First-principles data

Formula & Space group & Case & Functional & Remark & Result & measured \\
\hline
MgSc$_3$Pt$_2$ & #123 & - & SevenNet-0 (machine-learned potential) & doubtful: it relaxed to a cell whose proportions differ from the given one's by over 8% & volume per atom 20.0 A^3/atom & - \\
SrO & P63/mmc & +1% biaxial strain in the (11-20) plane & DFT (r2SCAN) & - & theoretical E$_g$ (direct) 3.611 eV & SrO (Fm-3m): smallest direct gap = 5.79 eV (at X, at an unstated temperature, by optical measurements, on a single crystal) \\
ZnGeSi2N4 & I-4, no. 82 & - & DFT (LDA) & - & electronic density of states near the Fermi level (within about 0.2 eV) 0.099 states/eV per atom & - \\
Cr$_2$CoGe & #123 & - & optPBE-vdW & - & theoretical band gap 0.00 eV & - \\
Sr2IrPt3Tl4 & P-4m2 & - & vdW-DF-C09 & - & volume per atom 23.6 A^3/atom & - \\
ScMn$_3$Ag$_{12}$ & #123 & - & PBEsol+DMFT & not the ground state & maximum PM-phase persistent d-shell moment 3.861 μ_B; largest unscreened (instantaneous) d-shell local moment 3.916 μ_B & - \\
Zn$_2$V$_3$MnO$_8$ & #166 & +0.75% (0001) biaxial strain & DFT (PBEsol) & - & lattice strain Δd/d$_0$ of the (0001) planes -0.622 % & - \\
Co$_5$Si & #65 & - & DFT (PBEsol) & - & electronic density of states near the Fermi level (within about 0.2 eV) 1.216 states/eV per atom; spin polarisation in the vicinity of the Fermi level -36.89 %; maximum site-projected spin moment 1.249 μ_B; magnetocrystalline anisotropy energy (MAE, easy axis positive) -0.004 meV atom⁻¹; MAE per unit volume (positive for easy-axis anisotropy) -0.055 MJ/m³; m$_L$ (most magnetic element) 0.046 μ_B & - \\
TaPd6Zn & P4/mmm & at 6 GPa & hybrid DFT (HSE06) & - & volume per atom 14.5 A^3/atom & - \\
TaNb$_2$SiC$_4$ & #156 & ordering with P3m1 symmetry, 40% of pairs unlike & hybrid DFT (HSE06) & - & theoretical band gap 0.00 eV & - \\
PdSn$_4$ & #68 & uniaxially strained by +3% along [100] & MS1 & doubtful: the cell may not be fully relaxed & E$_{strain}$ 6.140 meV atom⁻¹; uniaxial stress (tension positive) 2.331 GPa & - \\
Ta$_4$VPd & #38 & uniaxially strained by +2% along [100] & DFT (r2SCAN) & - & d$_{max}$ from Ta to its first coordination shell 3.325 angstrom; mean transverse strain ε$_{trans}$ -0.749 % & - \\
LiLa$_2$FeO$_6$ & #148 & -1% (11-20) biaxial strain & hybrid DFT (HSE06) & not the ground state & hole effective mass (harmonic mean over directions) 1.496 m_0; maximum site-projected spin moment 2.695 μ_B; E$_{strain}$ 1.821 meV atom⁻¹; average in-plane stress (tensile positive) -2.700 GPa & - \\
KNbO3 & Pm-3m & +0.5% uniaxial strain along [001] & DFT (PBEsol) & - & volume per atom 12.6 A^3/atom & unstrained KNbO3 (P4mm): volume = 12.98 Å³/atom (diffraction) \\
Tl2CdSiS4 & I-42m & - & DFT (r2SCAN) & - & electron effective mass 0.39 m_0 & - \\
MgCdPd$_4$Ga$_2$ & #123 & - & DFT (PBEsol) & - & ΔH$_f$ -0.60 eV per atom & - \\
Hf$_9$Ta$_2$NbO$_3$ & #164 & - & DFT (r2SCAN) & - & volume per atom 17.4 A^3/atom & - \\
TiWPt$_2$Al$_4$ & #25 & - & hybrid DFT (HSE06) & doubtful: it includes the strain energy of another functional's geometry & ΔH$_f$ -0.55 eV per atom & - \\
HfSe$_2$ & #62 & - & MS2 & doubtful: it includes the strain energy of another functional's geometry & ΔH$_f$ -1.17 eV per atom & - \\
scheelite-type YVO$_4$ & - & -2.4% (100) biaxial strain & hybrid DFT (HSE06) & - & theoretical band gap 4.37 eV & unstrained YVO4 (I41/amd): band gap = 3.8 eV \\
BaCuSbTe$_3$ & #11 & - & SG4 & - & electron effective mass 0.19 m_0 & - \\
CoPt7Si2 & I4/mmm & - & PBEsol+SOC & - & electronic density of states near the Fermi level (within about 0.2 eV) 0.741 states/eV per atom; maximum site-projected spin moment 2.068 μ_B; magnitude of the largest atomic orbital magnetic moment 0.090 μ_B & - \\
Nb3TeI7 & P3m1 & +0.8% uniaxial strain along [11-20] & HSE06+D3(BJ) & - & theoretical E$_g$ (direct) 1.195 eV & - \\
TaAl & #123 & using the TaRu cell parameters & DFT (r2SCAN) & - & average nearest-neighbor distance 2.743 angstrom; average Al-site bond length (14 nearest neighbors) 2.924 angstrom & - \\
Mo$_3$Sb & #223 & +2% (001) biaxial strain & DFT (r2SCAN) & - & theoretical band gap 0.00 eV & - \\
TiNbSb & Pnma & - & DFT (PBEsol) & - & electronic density of states near the Fermi level (within about 0.4 eV) 0.614 states/eV per atom; G$_H$ 60.69 GPa; isotropic Young's modulus in the Voigt–Reuss–Hill (VRH) scheme 158.6 GPa; relative energy vs. the I4mm polymorph -14.20 meV atom⁻¹; Poisson's ratio ν$_H$ in the Hill approximation 0.306; aggregate compressional wave velocity V$_P$ 5.288 km s⁻¹ & - \\
Mn2Co4SiGe & P4/mmm & +1% biaxial strain in the (001) plane & DFT (PBEsol) & - & magnetic moment per atom 1.25 μ_B/atom & - \\
AlCu5 & P2/m & on the lattice of NiCu5 & TM & - & electronic density of states near the Fermi level (within about 0.2 eV) 0.299 states/eV per atom & - \\
ZnAl2O4 & Cmcm & - & DFT (LDA) & doubtful: it includes the strain energy of another functional's geometry & ΔH$_f$ -2.95 eV per atom & ZnAl2O4 (gahnite, Fd-3m): formation enthalpy = -493.6 kcal/mol (298 K) \\
CsPbBr$_3$ & #38 & - & DFT (r2SCAN) & doubtful: it includes the strain energy of another functional's geometry & ΔH$_f$ -1.61 eV per atom & - \\
Nb3Se & Pm-3n & - & AM05 & - & ΔH$_f$ -0.23 eV per atom & - \\
InAlS$_2$ & #122 & - & DFT (LDA) & doubtful: it relaxed to a cell whose proportions differ from the given one's by over 8% & theoretical band gap 1.04 eV & - \\